Simulation summary

We ran SevenNet-l3i5 (machine-learned potential) on ZrRh₂Cu [No. 225] and found that its atomic volume is 15 A^3/atom.
When ScNaF₄ [No. 123] is calculated with r²SCAN, the atomic volume is 11 A^3/atom. As measured, ScNaF4 (P31) has a volume of 12.50 Å³/atom (293 K, diffraction).